Simulation summary

HSE06 run on trigonal LaCr(PO4)2 [#147] finished: electronic permittivity = 3.31, refractive index = 1.82, birefringence = 0.014, reflectance below the gap = 0.085, electronic polarisability = 14.9 Å³ per formula unit
r2SCAN run on orthorhombic Na2CrO4 [#63] finished: electronic permittivity = 2.76, refractive index = 1.66, birefringence = 0.012, reflectance below the gap = 0.062, electronic polarisability = 8.37 Å³ per formula unit, highest polar longitudinal frequency = 1012 cm-1 [experimental value: refractive index 1.788 (powder, at 589 nm, greatest principal value, grain immersion in white light)]